{"formula": "wurtzite gallium arsenide", "sg": "P63mc", "case": "uniaxial ε_[11-20] = -2.25%, ε⊥ = 0", "xc": "GW (G0W0@PBE)", "calculated band gap [eV]": 1.4, "observed": "unstrained GaAs (cubic, F-43m): band gap 1.4 eV (298 K)"}
{"formula": "Mo3WO12", "sg": "Pm", "xc": "LDA", "reciprocal of the direction-averaged inverse hole effective mass [m_e]": 1.734}
{"formula": "LuYLa2O6", "sg": "P3m1", "xc": "PBEsol", "θD from the mean sound velocity [K]": 318.0}
{"formula": "Al3P2As", "sg": "P3m1", "case": "-3.6% uniaxial strain along [0001], other dimensions held", "xc": "GW (G0W0@LDA)", "calculated minimum direct band gap [eV]": 2.830}
{"formula": "Li4Co3OF8", "sg": "Cm", "case": "+2% biaxial strain in the (100) plane, other dimensions held", "xc": "r2SCAN", "maximum site-projected spin moment [μ_B]": 2.629, "E_strain [meV per atom]": 5.041, "average in-plane stress (σxx + σyy)/2 (tensile > 0) [GPa]": 4.131}
{"formula": "FeZnSe2", "sg": "P-4m2", "xc": "PBE", "remark": "not the ground state", "magnetization M [μ_B/atom]": 1.0}
{"formula": "GaIn3N4", "sg": "C2/m", "case": "-1.6% biaxial strain parallel to (001)", "xc": "PBEsol", "volume [Å^3/atom]": 12}
{"formula": "rutile hafnium oxide", "case": "+3.6% uniaxial deformation along [100]", "xc": "GW (G0W0@PBE)", "calculated minimum direct band gap [eV]": 5.563, "observed": "unstrained HfO2 (phase not stated): smallest direct gap 5.9 eV"}
{"formula": "hexagonal magnesium diboride", "xc": "PBEsol", "C13 [GPa]": 33.47, "C33 [GPa]": 274.3, "C44 [GPa]": 79.98, "Voigt-Reuss-Hill Poisson ratio ν_VRH": 0.170, "aggregate compressional wave velocity VP [km/s]": 11.01, "transverse elastic wave velocity in the polycrystal [km/s]": 6.943, "observed": "Poisson's ratio 0.181 (ceramic, resonant ultrasound spectroscopy)"}
{"formula": "LaB12Si", "sg": "P4/mmm", "xc": "PBEsol", "formation energy per atom [eV/atom]": 0.0}
{"formula": "Al2TaZr3C2", "sg": "P3m1", "case": "+1.5% uniaxial deformation along [0001]", "xc": "PBE", "DOS within ~0.2 eV of EF [states/eV per atom]": 0.356, "E_strain [meV per atom]": 2.104, "uniaxial stress (tension positive) [GPa]": 2.844}
{"formula": "indium monotelluride", "sg": "C2/m", "xc": "optB88-vdW", "remark": "without LO-TO splitting", "maximum zone-center phonon frequency (no LO-TO splitting) [cm⁻¹]": 175}